Calculated properties

## anatase hafnia
DFT (PBEsol) results
Voigt–Reuss–Hill shear modulus: 47.81 GPa
VRH Young's modulus: 132.6 GPa
second-order elastic constant C11: 376.0 GPa
second-order elastic constant C12: 106.0 GPa
second-order elastic constant C13: 147.0 GPa
measured: HfO2 (P21/c): shear modulus = 109.2 GPa (powder, sonic resonance at room temperature); HfO2 (phase not stated): Young's modulus = 220 GPa

## ordered Ta0.5Nb0.5P (space group Imm2)
PET-MAD-S 1.6 (machine-learned potential) results
Voigt–Reuss–Hill shear modulus: 97.95 GPa
VRH Young's modulus: 246.6 GPa
VRH Poisson's ratio: 0.259
polycrystalline longitudinal sound velocity: 5.850 km s⁻¹
S-wave velocity of the polycrystalline material: 3.337 km s⁻¹
elastic-constant Debye temperature TD: 439.6 K

## F8 Hf1 Na3 (space group Cmcm)
SevenNet-l3i5+D3(BJ) (machine-learned potential) results
Voigt–Reuss–Hill shear modulus: 13.51 GPa
VRH Young's modulus: 35.16 GPa
VRH Poisson's ratio: 0.301
polycrystalline longitudinal sound velocity: 3.620 km s⁻¹
S-wave velocity of the polycrystalline material: 1.931 km s⁻¹
elastic-constant Debye temperature TD: 259.0 K

## ordered Hf0.5Ti0.5Si2 (space group F222)
PET-OMat-S (machine-learned potential) results
Voigt–Reuss–Hill shear modulus: 91.15 GPa
VRH Young's modulus: 222.9 GPa

## In3PAs2 (space group Pmm2)
DFT (PBEsol) results
Voigt–Reuss–Hill shear modulus: 27.65 GPa
VRH Young's modulus: 71.70 GPa
VRH Poisson's ratio: 0.297
HV (empirical estimate): 4.175 GPa
polycrystalline longitudinal sound velocity: 4.233 km s⁻¹
S-wave velocity of the polycrystalline material: 2.276 km s⁻¹

## GaAs (gallium(III) arsenide)
DFT (r2SCAN) results
Voigt–Reuss–Hill shear modulus: 47.65 GPa
VRH Young's modulus: 117.3 GPa
second-order elastic constant C11: 117.9 GPa
second-order elastic constant C12: 49.83 GPa
second-order elastic constant C44: 59.67 GPa
measured: shear modulus = 46.6 GPa, Young's modulus = 119 GPa (single crystal), C11 = 118.8 GPa (zinc blende), C12 = 54 GPa, C44 = 59.2 GPa (cubic, single crystal)

## LiAlSi (space group P4/nmm)
SevenNet-l3i5 (machine-learned potential) results
Voigt–Reuss–Hill shear modulus: 15.82 GPa
VRH Young's modulus: 41.29 GPa
second-order elastic constant C11: 71.86 GPa
second-order elastic constant C12: 16.88 GPa
second-order elastic constant C13: 21.20 GPa
second-order elastic constant C33: 56.87 GPa

## LiAs (space group P4/mmm)
PET-MAD-S 1.6 (machine-learned potential) results
Voigt–Reuss–Hill shear modulus: 14.40 GPa
VRH Young's modulus: 39.74 GPa
second-order elastic constant C11: 109.1 GPa
second-order elastic constant C12: 36.52 GPa
second-order elastic constant C13: 30.02 GPa
second-order elastic constant C33: 87.11 GPa

## Ag2Ga3Al3 (space group P-4m2)
PET-MAD-S 1.6 (machine-learned potential) results
Voigt–Reuss–Hill shear modulus: 12.27 GPa
VRH Young's modulus: 35.07 GPa
second-order elastic constant C11: 120.1 GPa
second-order elastic constant C12: 65.44 GPa
second-order elastic constant C13: 63.98 GPa
second-order elastic constant C33: 114.1 GPa

## CuPt-ordered In0.5Ga0.5Sb (space group R3m)
r2SCAN+D3(BJ) results
remark: doubtful
Voigt–Reuss–Hill shear modulus: 26.55 GPa
VRH Young's modulus: 67.53 GPa
VRH Poisson's ratio: 0.272
HV (empirical estimate): 4.010 GPa
polycrystalline longitudinal sound velocity: 3.875 km s⁻¹
S-wave velocity of the polycrystalline material: 2.170 km s⁻¹

## Cd1 Hg1 Se1 Te1 (space group P3m1)
DFT (PBE) results
remark: doubtful
Voigt–Reuss–Hill shear modulus: 11.76 GPa
VRH Young's modulus: 31.97 GPa
second-order elastic constant C11: 53.25 GPa
second-order elastic constant C12: 33.08 GPa
second-order elastic constant C13: 25.63 GPa
second-order elastic constant C33: 65.83 GPa

## ZnCuO2 (space group P4/mmm)
MACE-MPA-0 (machine-learned potential) results
Voigt–Reuss–Hill shear modulus: 38.70 GPa
VRH Young's modulus: 108.4 GPa
second-order elastic constant C11: 261.3 GPa
second-order elastic constant C12: 118.6 GPa
second-order elastic constant C13: 169.3 GPa
second-order elastic constant C33: 192.2 GPa